First-principles data

When LiIn2AsTeSe in Imm2, No. 44 is calculated with r²SCAN+rVV10, the density is 5.00 g/cm³, the energy above competing phases is 12 meV/atom and the cohesive energy is 3.23 eV/atom. When SrGeN2 in P21/c is calculated with DFT (r2SCAN), the computed band gap is 3.2 eV. We ran r²SCAN+rVV10 on Pt4AlTe4Br3 in P-3m1, No. 164 and found that its density is 7.04 g/cm³, its energy above competing phases is 181 meV/atom, its cohesive energy is 4.04 eV/atom and its states at Fermi level is 0.35 per eV per atom. We ran DFT (r2SCAN) on a (01-15)-oriented Al2Ti4N3 surface in P-3m1, No. 164 and found that its work function is 3.6 eV. When a (001)-oriented Mn3FeCo4Bi2 surface in I4/mmm, No. 139 is calculated with DFT (r2SCAN), the work function is 3.8 eV. We ran r²SCAN+rVV10 on Li2TlMgSbSe4 in P3m1 and found that its density is 5.03 g/cm³ and its cohesive energy is 3.27 eV/atom. Experimentally, Bi2Sn3Se6 (cubic, Fm-3m) has a density of 6.5578 g/cm³ (calculated from X-ray cell). When Bi2Sn3Se6 in R-3m, No. 166 is calculated with r²SCAN+rVV10, the density is 6.74 g/cm³, the energy above competing phases is 21 meV/atom and the cohesive energy is 3.30 eV/atom. When BaBiO2(IO3) in Cmc2_1, No. 36 is calculated with hybrid DFT (HSE06), the magnetic moment is 0.0 μB/atom. We ran DFT (r2SCAN) on a neutral vacancy on the oxygen sublattice (V_{O}) in Ta2TeO8 in P2_1/c, No. 14 and found that its change of the net moment by a vacancy is 0.00 μB. We ran DFT (r2SCAN) on the (001) surface of Sc2ZrWOs4 in P4/mmm and found that its work function is 2.6 eV. When a (010)-oriented ReCo3Ge5Te3 surface in Pc, No. 7 (spin-restricted) is calculated with DFT (r2SCAN), the work function is 4.5 eV. We ran r²SCAN+rVV10 on a (102)-oriented CsPt2Te3 surface in Pmmn, No. 59 and found that its surface energy is 0.3 J/m2. When ZrTa2O7 in Cm, No. 8 is calculated with HSEsol, the computed band gap is 4.5 eV. When YAl2BO6 in P2_1/c, No. 14 is calculated with an estimate of Ce³⁺'s light (PBEsol ΔSCF and a learned potential's force constants, scaled to measurement), the estimated energy of Ce³⁺'s 5d-4f emission is 3.08 eV. When TiB4O2N4 in P3, No. 143 is calculated with hybrid DFT (HSE06), the computed least direct gap is 2.14 eV. We ran DFT (r2SCAN) on Ta4Ir2N in Fd-3m, No. 227 and found that its volume is 15 Å³/atom. When Ba2Sr2Bi2I in R-3m, No. 166 is calculated with r²SCAN+rVV10 (remark: the magnetic order is undecided), the magnetic moment is 0.1 μB/atom. When RuAl2 (Fddd) is measured, the density is 6.206 g/cm³ (X-ray). We ran DFT (r2SCAN) on RuAl2 in I4/mmm and found that its density is 6.26 g/cm³, its cohesive energy is 5.24 eV/atom and its states at Fermi level is 0.035 per eV per atom. When Mg3SeS2 in Immm is calculated with r²SCAN+rVV10, the bulk modulus is 76 GPa. We ran DFT (r2SCAN) on LaCuMgS3 in Cmcm, No. 63 and found that its binding energy of a hydrogen-like donor is 39.0 meV, its orbital radius of a hydrogen-like donor is 9.8 Å and its static permittivity that screens a point charge is 18.8. When Rb2BaSn2O6 in I4/mmm, No. 139 is calculated with DFT (r2SCAN), the magnetic moment is 0.0 μB/atom. We ran DFT (r2SCAN) on a (101)-oriented CaLa3Hf2Ru2O12 surface in P1, No. 1 and found that its surface energy is 1.3 J/m2. When MgAs2O5 in P-1 is calculated with DFT (r2SCAN), the shear modulus is 24 GPa and the Young's modulus is 60 GPa. We ran DFT (r2SCAN) on a (111)-oriented TiAl2Si surface in Pmma, No. 51 and found that its surface energy is 1.1 J/m2. We ran r²SCANh on LiZn5V5O17(SO4) in P1, No. 1 and found that its volume is 12 Å³/atom. When Sb on Te's site in TeSe in P1 is calculated with the study of a defect (r²SCAN+rVV10, against HSE06's band edges), the defect's formation energy in mid-gap, under the growth that favours it is 0.57 eV. When ThSiC2 in P2_1/c, No. 14 is calculated with DFT (r2SCAN), the magnetic moment is 0.0 μB/atom. When Nb24C19O in P2, No. 3 (spin-restricted) is calculated with DFT (r2SCAN), the formation energy is -0.7 eV/atom. We ran DFT (r2SCAN) on PbO2 in P-1, No. 2 and found that its shear modulus is 26 GPa and its Young's modulus is 64 GPa. We ran DFT (r2SCAN) on a (101)-oriented HgGa2O4 surface in Pnma, No. 62 and found that its surface energy is 0.9 J/m2. When Al3BC3 (phase not stated) is measured, the shear modulus is 64 GPa (ceramic) and the Young's modulus is 163 GPa (ceramic). When Al3BC3 in R3c, No. 161 is calculated with DFT (r2SCAN), the shear modulus is 126 GPa and the Young's modulus is 306 GPa. We ran r²SCAN+U on Mg2NiMnO4 in P4/mmm, No. 123 (face: (1 0 0)) and found that its overpotential of oxygen evolution is 0.84 V, its free energy of the step from OH to O is 2.07 eV and its free energy of adsorbed OH is 0.58 eV.